AM05 predicts that a neutral titanium vacancy in N1 Ti3 Zn3 (Fd-3m, no. 227) (28-atom cell, chemical potentials of the pure elements) (remark: doubtful: it includes the strain energy of another functional's geometry) has an E_f of 3.5 eV. HSE03 predicts that a (11-20) slab of Al1 Bi1 O3 (R-3, no. 148) (t_film = 10.1 Å) has a calculated Eg^dir of 3.658 eV. optB88-vdW predicts that Pt2 S2 Se1 Te1 (P3m1, no. 156) has a density of states within about 0.2 eV of the Fermi energy of 0.257 states/eV per atom. In the lab, undoped Na3BiO4 (monoclinic, P2/c) shows a band gap of 2.61 eV (powder). HSE predicts that Ge substituting for Bi in Na3BiO4 (P2/c) (1 in 4) (remark: doubtful) has a calculated widest band gap in the vicinity of the Fermi level of 2.266 eV. r²SCAN gives a (110) slab of C2 Ta1 Ti1 (P4/mmm, no. 123) (t_film = 8.8 Å) a γ_surf of 1.6 J/m². GGA-PBEsol gives a phosphorus-on-arsenic substitution in Al2 As1 Sb1 (P3m1, no. 156) (substitution level 1/9) a lattice parameter a of 4.170 Å, a cell length c of 6.870 Å, a doped-site bond distance d_avg, averaged over the 4 nearest neighbours of 2.437 Å and a relative variation of the volume per atom of -0.625 %. r2SCAN+rVV10 predicts that a two-dimensional crystal of S1 Te1 W1 (R3m, no. 160) (2-layer stack) (remark: doubtful) has an electron affinity of 3.1 eV. r2SCAN+D3(BJ) predicts that a (111) slab of L12 Au3Li (t_film = 6.9 Å) has a calculated band-gap energy of 0.0 eV. GGA-PBE gives As1 In3 P1 Sb1 (Imm2, no. 44) a lattice parameter a of 4.431 Å, a unit-cell parameter b of 4.431 Å, a cell length c of 18.75 Å, a crystal density of 5.160 g/cm^3, a mean nearest-neighbour distance of 2.682 Å and a shortest interatomic distance of 2.630 Å. HSE predicts that the (11-20) surface of Li5NCl2 (R-3m) (9.0 Å film) has a calculated band-gap energy of 2.5 eV. rev-vdW-DF2 gives Br substituting for S (site 3 of 4) in InGa3S4 (P3m1) (1 in 16) an energy of substitution of 0.8 eV. In experiments on GdZn (Pm-3m), the saturation moment per atom is 3.35 μB (CsCl type). GGA-PBE gives B2 GdZn a magnetic moment of 3.8 μB/atom. r²SCAN predicts that a neutral gallium vacancy (site 1 of 5) in Ga5 In3 N8 (P3m1, no. 156) (cell size N_atoms = 48) has a total spin magnetic moment of the cell of 2.999 μB and a largest single-site spin moment (m_max) of 0.534 μB. GGA-PBE predicts that CoWP (Pnma) has a density of states within about 0.4 eV of the Fermi energy of 0.638 states/eV per atom. PET-MAD-S 1.6 (machine-learned potential) gives Al1 In1 N2 (P3m1, no. 156) an atomic volume of 13 Å³/atom. r²SCAN gives a zirconium-on-hafnium substitution in Hf1 Mo2 (Fd-3m, no. 227) (substitution level 1/8) a density of states within about 0.4 eV of the Fermi energy of 0.518 states/eV per atom. WC predicts that As2 Fe1 Li2 Mn1 O8 (Pmc21, no. 26) (remark: not the ground state; doubtful: it includes the strain energy of another functional's geometry) has an alloy formation enthalpy from the Pnma parent compounds LiMnAsO4 and LiFeAsO4 of 3.156 meV per atom. SevenNet-0 (machine-learned potential) predicts that Co2 Ge2 Ni1 Si1 Ti3 (Pm, no. 6) has an atomic volume of 14 Å³/atom. GGA-PBEsol predicts that a neutral aluminum vacancy (site 3 of 4) in Al2 In1 N3 (P3m1, no. 156) (cell size N_atoms = 36) has an average displacement of first-nearest-neighbor atoms away from the defect site of 0.396 Å and a maximum change in position of a host atom of 0.432 Å. GGA-PBEsol predicts that Hf1 O6 Sr2 Zr1 (I4/m, no. 87) (remark: doubtful: it includes the strain energy of another functional's geometry) has an alloy formation enthalpy from the I4/mcm parent compounds SrZrO3 and SrHfO3 of -0.022 meV per atom. GGA-PBEsol gives a bromine-on-tellurium substitution in Sn1 Te2 (Pa-3, no. 205) (substitution level 1/16) an energy of substitution of -1.2 eV. GGA-PBEsol gives the (10-10) surface of PdTe2 (P-3m1) (3.5 Å film) a γ_surf of 0.4 J/m². SevenNet-0+D3(BJ) (machine-learned potential) predicts that a neutral molybdenum antisite on the tungsten site in Mo1 S2 Te2 W1 (P3m1, no. 156) (24-atom cell, chemical potentials of the pure elements) has an E_f of -0.3 eV. GGA-PBEsol predicts that an aluminum-on-tin substitution in kesterite-type Cu2ZnSnS4 (substitution level 1/4) has a lattice parameter a of 5.340 Å, a cell length c of 10.75 Å, a doped-site bond distance d_avg, averaged over the 4 nearest neighbours of 2.283 Å and a relative variation of the volume per atom of -1.788 %. PBEsol+D3(BJ) gives Al2 Ga1 P3 (P3m1, no. 156) a calculated widest band gap in the vicinity of the Fermi level of 1.473 eV and a calculated E_gap (HOMO-LUMO) of 1.473 eV. PBE+D3(BJ) predicts that a neutral oxygen interstitial defect in S2 Ta1 (R-3m, no. 166) (cell size N_atoms = 24) has a maximum change in position of a host atom of 0.737 Å. PET-OMAD-S (machine-learned potential) predicts that Ba1 S4 Sr3 (Pm-3m, no. 221) has a transverse acoustic velocity vT in polycrystalline form of 2.756 km s⁻¹ and a ΘD (elastic) of 299.6 K. rVV10 predicts that a neutral chlorine vacancy in rhombohedral CrCl3 (cell size N_atoms = 32) has an average displacement of first-nearest-neighbor atoms away from the defect site of 0.177 Å and a maximum change in position of a host atom of 0.179 Å. r2SCAN+D3(BJ) gives a neutral selenium self-interstitial in Mo1 S1 Se3 W1 (Cm, no. 8) (24-atom cell, chemical potentials of the pure elements) (remark: doubtful: it includes the strain energy of another functional's geometry) an E_f of 3.7 eV. GGA-PBE predicts that a neutral gallium antisite on the phosphorus site in Al4 As4 Ga1 P1 (R3m, no. 160) (cell size N_atoms = 40) (remark: doubtful: the moment doesn't fit the electron count, so bands are partly filled on this k-mesh) has a total spin magnetic moment of the cell of 1.556 μB and a largest single-site spin moment (m_max) of 0.195 μB. GGA-PBE gives the (110) surface of BeCo (Pm-3m) (11.0 Å film) a density of states within about 0.2 eV of the Fermi energy of 1.033 states/eV per atom, a spin polarization near the Fermi level of -53.49 % and a largest single-site spin moment (m_max) of 0.989 μB. GGA-PBEsol gives a (010) slab of Co2 Fe2 Ni1 Pt1 (Amm2, no. 38) (t_film = 3.6 Å) a γ_surf of 2.7 J/m².